Computed values

| Formula | Space group | Case | Method | Remark | Result | experimental value |
|---|---|---|---|---|---|---|
| NbTaCN | P31m | - | hybrid DFT (HSE06) | - | theoretical bandgap 0.00 eV | - |
| Y2Ru2Zn | Immm | under +1.2% shear between [010] and [100] | DFT (LDA) | - | DOS within ~0.2 eV of EF 0.806 states/eV per atom; E_strained − E_unstrained 0.386 meV per atom; shear stress τ 0.538 GPa | - |
| ordered Sc0.2In0.4Ga0.4N | R3m | - | DFT (PBEsol) | - | bulk modulus K 152 GPa | - |
| KTiF2Br2 | P4/mmm | - | PBEsol+DMFT | - | largest local d moment surviving at long times in the paramagnet 0.983 μB; largest unscreened (instantaneous) d-shell local moment 1.269 μB | - |
| Y2IrGa3 | Cm | - | DFT (LDA) | - | theoretical bandgap 0.00 eV | - |
| 4H-germanium | P63/mmc | -2.4% [11-20] uniaxial strain | QSGW | doubtful | theoretical minimum vertical band gap 0.865 eV | - |
| La3PSe2 | C2/m | - | hybrid DFT (HSE06) | - | DOS within ~0.4 eV of EF 0.374 states/eV per atom | - |
| ordered BeS0.5Se0.5 | I-42d | external pressure of 4 GPa | HISS | - | theoretical minimum vertical band gap 4.038 eV | - |
| Ti6Mn4FeRu | I4/mmm | - | DFT (PBEsol) | - | Ti3Mn2Fe–Ti3Mn2Ru mixing energy (P4/mmm endmembers as reference) 3.287 meV per atom; VRH Poisson's ratio 0.319; aggregate compressional wave velocity VP 6.479 km s⁻¹; S-wave velocity of the polycrystalline material 3.340 km s⁻¹; Debye temperature from elastic constants 474.2 K | - |
| D022 TaAl3 | I4/mmm | - | MACE-MPA-0 (machine-learned potential) | - | volume 15.3 A^3/atom | volume = 15.75 Å³/atom (293 K, diffraction) |
| ordered LiIn0.5Al0.5SeS | C2 | - | DFT (r2SCAN) | - | hole conductivity effective mass (directional harmonic mean) 1.298 m_0; frequency of the highest optical mode at Γ in the computed cell 443.3 1/cm; Li2InAlSe4–Li2InAlS4 mixing energy (I-42m endmembers as reference) 2.445 meV per atom | - |
| CdN6 | C2 | at 5 GPa | rev-vdW-DF2 | - | volume 11.9 A^3/atom | - |
| CdHg5Se2Te4 | Cm | external pressure of 1 GPa | DFT (r2SCAN) | - | lowest optical-branch frequency at the BZ center (negative for an imaginary mode) 15.75 1/cm | - |
| Cu3TaSe2STe | Cm | - | DFT (r2SCAN) | - | volume 23.1 A^3/atom | - |
| Sc2TeS2 | Cc | - | DFT (r2SCAN) | doubtful | conduction-band effective mass 0.46 m_0 | - |
| Cs3Na3P2 | R-3m | - | v2-sregTM | - | conduction-band effective mass 0.18 m_0 | - |
| ordered Cs0.5Rb0.5I | P-6m2 | - | DFT (r2SCAN) | - | static εr 5.0 | - |
| V3Mo5 | Im-3m | - | DFT (r2SCAN) | - | DOS within ~0.2 eV of EF 0.522 states/eV per atom; Voigt–Reuss–Hill shear modulus 89.25 GPa; VRH-averaged elastic modulus E 239.1 GPa; stiffness matrix element C11 436.4 GPa; stiffness matrix element C12 153.9 GPa; stiffness matrix element C44 65.07 GPa | - |
| ordered Hf0.5Ti0.5Au | P4mm | ε_biax = -2.25% in the (001) plane | DFT (r2SCAN) | - | cell length a 3.338 Å; c 6.378 Å; mass per unit volume 14.50 g/cm^3; average distance from each atom to its closest neighbor 2.769 Å; shortest bond length from Au to its first coordination sphere 2.719 Å; maximum first-shell bond length around gold 3.338 Å | - |
| YNiSi2 | Amm2 | - | LAK | doubtful: it includes the strain energy of another functional's geometry | ΔHf -0.35 eV per atom | - |
| Ru3PtNi2 | P3m1 | - | PET-OMat-S (machine-learned potential) | - | ΔHf 0.06 eV per atom | - |
| InGa2AsSb2 | P3m1 | ε_biax = -1.2% in the (0001) plane | MS2 | - | theoretical bandgap 0.00 eV | - |
| Cd2Hg4Se3S3 | P1 | - | TM | - | volume 27.3 A^3/atom | - |
| HfIn2Al | I-4m2 | - | DFT (LDA) | - | ΔHf -0.21 eV per atom | - |
| Hf2MnVPt4 | Cmmm | on the lattice of Mo2MnVPt4 | AM05 | - | DOS within ~0.2 eV of EF 0.768 states/eV per atom; spin polarization around the Fermi energy -17.17 %; largest single-site spin moment (m_max) 2.926 μB | - |
| Si3GeC6 | Cm | - | hybrid DFT (HSE06) | without LO-TO splitting | highest phonon wavenumber at q = 0 (without LO–TO splitting) 998 1/cm | - |
| SC16 gallium monoarsenide | Pa-3 | ε_biax = +0.75% in the (111) plane | PBEsol+D3(BJ) | - | theoretical bandgap 0.00 eV | unstrained GaAs (zincblende, F-43m): band gap = 1.42 eV (297 K, earlier measurement quoted from literature) |
| elpasolite Cs2KCuF6 | - | ε_biax = -0.8% in the (111) plane | HSE12 | - | largest single-site spin moment (m_max) 1.352 μB; E_strained − E_unstrained 0.441 meV per atom; direction-averaged in-plane stress σip (positive for tension) -0.489 GPa | - |
| δ′-NbN | P63/mmc | -0.8% uniaxial strain along [0001] | r²SCAN+rVV10 | - | DOS within ~0.2 eV of EF 0.183 states/eV per atom; ⟨vF⟩ 4.701 10⁵ m/s; E_strained − E_unstrained 1.419 meV per atom; σ_uniaxial (tensile > 0) -4.958 GPa | - |
| Sc2ZrMg | Pmm2 | - | DFT (LDA) | - | ΔHf 0.04 eV per atom | - |
| c-boron nitride | - | +1.2% [111] uniaxial strain | DFT (r2SCAN) | - | volume 6.0 A^3/atom | unstrained BN (F-43m): volume = 5.91 Å³/atom (diffraction) |
| yttrium oxytelluride | I4/mmm | ε_biax = -1.6% in the (110) plane | DFT (r2SCAN) | - | lowest optical-branch frequency at the BZ center (negative for an imaginary mode) 67.99 1/cm; orientation-averaged phonon thermal conductivity at 300 K 5.433 W/(m·K); phonon thermal conductivity κph in the plane normal to c at 300 K 7.063 W/(m·K); mean κ_lat of the monoisotopic crystal at T = 300 K 5.469 W/(m·K) | - |